Calculated properties

AlBP2 [P3m1] by rev-vdW-DF2 -> mass density 2.733 g/cm³, average nearest-neighbor distance 2.157 angstrom, unit-cell parameter a 3.378 angstrom, unit cell dimension c 12.26 angstrom, average distance from the P site to its first coordination shell 2.170 angstrom
CoCrCsF6 [C2/m] by PBE+U -> unit-cell parameter a 12.96 angstrom, lattice constant b 7.424 angstrom, unit cell dimension c 7.453 angstrom, lattice angle β of the conventional cell 124.9 degrees
Na2Hf2O5 [P4/mmm] by MACE-MPA-0 (machine-learned potential) -> formation enthalpy -2.9 eV/atom
Na2TaNbO6 [Fm-3m] by GGA-PBEsol -> mean atomic volume 12 Å3/atom
SiBr4 [P21/c], +1.5% uniaxial strain along [001], other dimensions held by PET-MAD-S 1.6+D3(BJ) (machine-learned potential) -> E_strained − E_unstrained 0.285 meV/atom, longitudinal stress in uniaxial tension (+) or compression (−) 0.170 GPa
BaCuO4Pb [I4mm], under biaxial strain of +2.25% in the (100) plane by GGA-PBEsol (remark: doubtful) -> strain perpendicular to the (100) plane -1.497 %
trigonal Ge2Sb2Te5, under +2.4% shear between [0001] and [1-100] by HSE06@PBE -> computed direct gap Eg,dir 0.498 eV [experiment: unstrained Ge2Sb2Te5 (hexagonal, P-3m1): optical gap = 0.5 eV]
ordered Hf0.5Zr0.5N [P4/mmm], at a pressure of 9 GPa by GGA-PBE -> softest optical mode frequency at q = 0 (negative if unstable) 181.1 cm⁻¹
Al3C4Ti2 [P6_3/mmc], +1% biaxial strain in (11-20), no Poisson relaxation by GGA-PBE -> mean density of states in a window of roughly ±0.4 eV centred on EF 0.168 states/eV per atom, E_strained − E_unstrained 2.910 meV/atom, mean in-plane normal stress in the tension-positive convention 4.283 GPa
MoNbO8V [Cm], +2% axial strain in the [001] direction by r²SCAN -> longest center-to-vertex distance in the V coordination polyhedron 1.730 angstrom, mean lateral strain ε_lat -0.299 %
ordered BaZr0.5Ti0.5O3 [P4/mmm], under biaxial strain of +2% in the (110) plane by r²SCAN -> unit-cell parameter a 5.810 angstrom, unit cell dimension c 4.209 angstrom, mass density 5.961 g/cm³, average nearest-neighbor distance 2.202 angstrom, minimum distance from Ti to its nearest neighbors 1.952 angstrom, longest center-to-vertex distance in the Ti coordination polyhedron 2.105 angstrom
MoO3Pb [Pm-3m], at a pressure of 20 GPa by DFT-LDA -> mean density of states in a window of roughly ±0.2 eV centred on EF 0.338 states/eV per atom
ordered In0.5Ga0.5S, nanosheet, fixed InGaSe2 cell by PW91 -> ionization potential 6.1 eV
Ga4I7 [R-3m], fixed Ga4Br7 cell by DFT-LDA -> computed direct gap Eg,dir 0.647 eV
Cd2ClP [R3m] by PBE+D3(BJ) -> G_Hill 7.69 GPa, Young's modulus (Voigt–Reuss–Hill average) 21.43 GPa, c11 64.86 GPa, c12 47.50 GPa, c13 16.59 GPa, c33 38.30 GPa
BaSrZr2O6 [Amm2], +3.6% biaxial strain in the (001) plane by HSE06@PBE -> computed Eg 4.7 eV
Co3CuNi [R3m], +1.6% axial strain in the [0001] direction by GGA-PBE -> net magnetic moment μ 1.1 μ_B/atom
AuBiCuSb [P3m1] by GGA-PBEsol -> mean atomic volume 22 Å3/atom
PdPt3 [Pmmm] by EAM (force field) -> mean atomic volume 15 Å3/atom
ScAuO2 [R-3m], at 10 GPa by PBEsol+U -> computed direct gap Eg,dir 1.598 eV
CGaSc3 [Pm-3m] by GGA-PBEsol -> mass density 4.125 g/cm³, average nearest-neighbor distance 2.401 angstrom, unit-cell parameter a 4.434 angstrom, average distance from the Ga site to its 12 nearest neighbors 3.136 angstrom [experiment: a = 4.47 Å (powder)]
Ru2Si5 [P4/mmm], fixed Fe2Si5 cell by GGA-PBE -> mean density of states in a window of roughly ±0.4 eV centred on EF 0.260 states/eV per atom
O2SnZn [P4/nmm] by GGA-PBE (remark: doubtful: it includes the strain energy of another functional's geometry) -> formation enthalpy -1.2 eV/atom
In2GaAlO6 [Cm], +2.25% shear strain between [100] and [010] by HSE06@PBE -> computed Eg 3.0 eV
CHfNTi [R3m], +1.5% axial strain in the [0001] direction by r²SCAN -> mean density of states in a window of roughly ±0.2 eV centred on EF 0.298 states/eV per atom, average vF 6.722 10⁵ m/s, E_strained − E_unstrained 3.436 meV/atom, longitudinal stress in uniaxial tension (+) or compression (−) 6.718 GPa
O6Pb2SnTi [P4/mmm] by mBJ (remark: doubtful) -> conduction-band effective mass 0.95 m0
C49 Si2Ti [Cmcm] by GGA-PBE -> mean density of states in a window of roughly ±0.2 eV centred on EF 0.262 states/eV per atom
As2BaIrMn [I-4m2] by DFT-LDA (remark: doubtful: it relaxed to a cell whose proportions differ from the given one's by over 8%) -> mean atomic volume 20 Å3/atom
CrHfSb2 [P-3m1], under biaxial strain of +2% in the (0001) plane by PET-OMat-S (machine-learned potential) -> mean atomic volume 23 Å3/atom
4H-Ag [P63/mmc], started as P63/mmc by PET-OMAD-S (machine-learned potential) -> G_Hill 44.44 GPa, Young's modulus (Voigt–Reuss–Hill average) 117.9 GPa, structural energy difference ΔE relative to the fcc phase 3.52 meV/atom, Poisson's ratio νH in the Hill approximation 0.326, speed of sound (longitudinal, polycrystalline) 3.998 km s⁻¹, transverse sound velocity vt of the polycrystalline aggregate 2.031 km s⁻¹ [experiment: Ag (Fm-3m): Young's modulus = 79 GPa (polycrystal, 291 K, worked, static or longitudinal vibrations), Poisson's ratio = 0.367 (isotropic), longitudinal speed of sound = 3600 m/s, or 3.6 km/s (typical value), transverse speed of sound = 1.656 km/s (298 K, quasi-isotropic); Ag (fcc, Fm-3m): shear modulus = 30.3 GPa]
ordered Mg0.25Zn0.75O [P3m1], under biaxial strain of -2% in the (0001) plane by GGA-PBEsol -> conduction-band effective mass 0.20 m0
ordered AlP0.75As0.25 [Amm2], under biaxial strain of -1% in the (001) plane by GLLB-SC -> conduction-band effective mass 0.32 m0